r²SCAN run on Y3ScO6 (R-3, No. 148), uniaxial strain ε = +2% along [11-20] finished: mean atomic volume = 14.2 Å^3/atom
GGA-PBEsol run on BiAlO2S (P4mm, No. 99) finished: mean atomic volume = 15.2 Å^3/atom
MACE-MPA-0 (machine-learned potential) run on CdGa4P4Se (R3m, No. 160), uniaxial strain ε = +1% along [0001] finished: mean atomic volume = 22.5 Å^3/atom
r²SCAN run on VCuPd2 (I-4m2, No. 119) finished: mean atomic volume = 13.8 Å^3/atom
MACE-MPA-0 (machine-learned potential) run on Ag2HgSnS4 (I-42m, No. 121), uniaxial strain ε = +1% along [001] finished: mean atomic volume = 25.5 Å^3/atom
GGA-PBEsol run on TiAs (P-6m2, No. 187), ε_biax = -1% in the (0001) plane finished: mean atomic volume = 16.8 Å^3/atom
HSE run on RbLiBr2 (P4/nmm) finished: mean atomic volume = 31.5 Å^3/atom; vs measured: RbLiBr2 (Cmcm): volume 31.56 Å³/atom (diffraction)
LDA run on 1T-VSe2 (P-3m1) (remark: doubtful) finished: mean atomic volume = 18.5 Å^3/atom
HSE run on CaSr2InO (P4/mmm, No. 123) finished: mean atomic volume = 26.7 Å^3/atom
GGA-PBEsol run on KNa2Cu3P2 (R-3m, No. 166) finished: mean atomic volume = 19.1 Å^3/atom
PET-OMAD-S+D3(BJ) (machine-learned potential) run on wurtzite MgTe (P63mc), +1.5% biaxial strain in the (0001) plane finished: mean atomic volume = 32.6 Å^3/atom; vs measured: unstrained MgTe (P63mc): volume 33.00 Å³/atom (diffraction)
MACE-MPA-0 (machine-learned potential) run on Sc2Cu2Zn (Immm) finished: mean atomic volume = 17.1 Å^3/atom
SCAN+rVV10 run on CsNbF6 (R-3m, No. 166) finished: mean atomic volume = 17.8 Å^3/atom; vs measured: CsNbF6 (R-3): volume 18.22 Å³/atom (diffraction)
PET-OMat-S+D3(BJ) (machine-learned potential) run on Al4P2AsSb (Amm2), +0.75% biaxial strain in the (001) plane finished: mean atomic volume = 23.0 Å^3/atom
rVV10 run on ZrOHI (R-3m, No. 166) finished: mean atomic volume = 16.4 Å^3/atom
GGA-PBEsol run on SiGe (R-3m, No. 166), ε_biax = -0.75% in the (0001) plane finished: mean atomic volume = 21.0 Å^3/atom
SevenNet-l3i5+D3(BJ) (machine-learned potential) run on HfZr2SiC4 (P3m1, No. 156), ε_biax = +0.75% in the (11-20) plane finished: mean atomic volume = 14.9 Å^3/atom
r²SCAN run on CaMg3H4N4 (P2) finished: mean atomic volume = 10.5 Å^3/atom
HSE run on Ba2CdWO6 (I4/m, No. 87), under 6 GPa pressure finished: mean atomic volume = 14.0 Å^3/atom
HSE run on hexagonal CrSi2, ε_biax = -3% in the (0001) plane finished: mean atomic volume = 10.9 Å^3/atom; vs measured: unstrained CrSi2 (P6422): volume 12.02 Å³/atom (diffraction)
r2SCAN+SOC run on InSnI3 (C2/m) finished: mean atomic volume = 41.9 Å^3/atom
GGA-PBEsol run on WC-type ZrSe (P-6m2, No. 187) finished: mean atomic volume = 19.4 Å^3/atom
rev-vdW-DF2 run on CuGa3As2Se2 (P-4m2, No. 115) finished: mean atomic volume = 22.9 Å^3/atom
Stillinger-Weber (force field) run on Cd2Hg4Se3S3 (P1, No. 1) finished: mean atomic volume = 26.5 Å^3/atom
HSE run on BeMg3Se4 (I-42m) finished: mean atomic volume = 23.7 Å^3/atom
r2SCAN+D4 run on Na4Be4AsP3 (I4mm), at 9 GPa finished: mean atomic volume = 14.1 Å^3/atom
r²SCAN run on Ti3WIn2 (P4/mmm, No. 123) finished: mean atomic volume = 18.0 Å^3/atom
r2SCAN+D3(BJ)-ATM run on high-pressure δ-V2O5, ε_biax = +4.5% in the (010) plane finished: mean atomic volume = 10.7 Å^3/atom; vs measured: unstrained V2O5 (Pmmn): volume 12.80 Å³/atom (292 K, diffraction)
HISS run on B2 VRu, uniaxial strain ε = +1.5% along [111] finished: mean atomic volume = 13.0 Å^3/atom; vs measured: unstrained VRu (Pm-3m): volume 13.37 Å³/atom (diffraction)
HSE run on Ba2Te2SeS (P1, No. 1) finished: mean atomic volume = 36.9 Å^3/atom
PET-MAD-S 1.6 (machine-learned potential) run on W4Cu3 (P6/mmm, No. 191) finished: mean atomic volume = 13.9 Å^3/atom
r2SCAN+rVV10 run on CaCuAg (Imma, No. 74) finished: mean atomic volume = 19.2 Å^3/atom